Calculated properties

[PBE+D3] neodymium dititanate in P21: mean atomic volume = 12.4 Å3/atom; vs experiment: volume = 12.26 Å³/atom (293 K, diffraction)